DFT results

Within HSE06, O1 Te1 Zr1 (space group P4/nmm) is found to have a calculated band gap of 1.29 eV.

ZnGa2TiN4 (space group I-42m) was studied in HSE06, where its calculated band gap equals 4.00 eV.

Within HSE06, Mo1 O32 Y15 (space group Cm) is found to have a calculated band gap of 2.19 eV.

kesterite Ag2ZnSiS4 was studied in HSE06, where its calculated band gap equals 2.83 eV. In the lab, Ag2ZnSiS4 (monoclinic, Pc) shows a band gap of 3.28 eV (direct).

Ca3 P2 Rh2 (space group Pbcm) was studied in HSE06, where its calculated band gap equals 0.00 eV.

Within an optimally tuned hybrid with spin-orbit coupling, Hf7ZrO16 (space group I-4m2) is found to have a calculated band gap of 6.90 eV.

Within r2SCAN+rVV10, YTiGe (space group I4/mmm) (no spin) is found to have a calculated band gap of 0.00 eV.

Mg3 S16 Sn1 Zn12 (space group I-43m) was studied in r2SCAN, where its calculated band gap equals 1.33 eV.

Cd1 Te3 Zn2 (space group Cc) was studied in DD-r2SCANH with spin-orbit coupling, where its calculated band gap equals 1.92 eV.

Within r2SCAN+rVV10, Ga1 Te1 Y2 (space group Cmcm) is found to have a calculated band gap of 0.00 eV.

Within HSE06, Cu1 P2 (space group P21/c) is found to have a calculated band gap of 1.53 eV. When it is measured, the band gap is 1.51 eV (optical absorption edge at room temperature).

Ba2ThO4 (space group Pbam) was studied in HSE06, where its calculated band gap equals 4.54 eV.

Within r2SCAN+rVV10, Bi1 Ca2 O6 V1 (space group Cmc21) is found to have a calculated band gap of 3.17 eV.

Ca2 P2 S6 (space group C2/m) was studied in HSE06, where its calculated band gap equals 3.73 eV.

Within DD-r2SCANH, Ca4NiO6 (space group R-3c) is found to have a calculated band gap of 3.59 eV.

Within HSE06, Au1 In1 Se2 (space group I-42m) is found to have a calculated band gap of 2.34 eV.

Within HSE06, Bi16 Gd15 La1 O48 (space group R3) is found to have a calculated band gap of 3.88 eV.

Ag2 B1 In1 Se4 (space group I-4) was studied in HSE06 with spin-orbit coupling, where its calculated band gap equals 1.50 eV.

PtC6N4H12Cl2 (space group P-1) was studied in HSE06, where its calculated band gap equals 4.36 eV.

In1 Te3 (space group Cmcm) was studied in rev-vdW-DF2, where its calculated band gap equals 0.00 eV.

Within HSE06, Mo1 Zn1 (space group Fd-3m) is found to have a calculated band gap of 0.00 eV.

LiAlSe2 (space group Pna21) was studied in HSE06, where its calculated band gap equals 4.17 eV. Measurements on it find a band gap of 3.6 eV (powder, optical band gap).

Hf1 O1 S1 (space group P4/nmm) was studied in r2SCAN, where its calculated band gap equals 1.52 eV.

Cs1 La1 Mn1 Se3 (space group Cmcm) was studied in r2SCAN, where its calculated band gap equals 2.10 eV.

Within HSE06, F48 Hf1 In7 Sc8 (space group R-3) is found to have a calculated band gap of 1.51 eV.

Si4 Ti3 (space group Cmcm) was studied in r2SCAN, where its calculated band gap equals 0.00 eV.

Within HSE06, Ag3 As1 Se4 (space group Pmn21) is found to have a calculated band gap of 0.89 eV.

Within HSE06, Al1 Na1 P2 S6 (space group Fdd2) is found to have a calculated band gap of 3.71 eV.

Ca1 O3 Pt1 (space group Cmcm) was studied in HSE06, where its calculated band gap equals 3.10 eV.

Al1 Lu3 O6 (space group R-3) was studied in r2SCAN, where its calculated band gap equals 4.96 eV.

Al1 Ga1 Se3 (space group Cc) was studied in DD-RSH-CAM with spin-orbit coupling, where its calculated band gap equals 2.92 eV.

Al3 O7 Sm1 Sr1 (space group Cmm2) was studied in HSE06 (remark: 4f levels left out), where its calculated band gap equals 5.96 eV.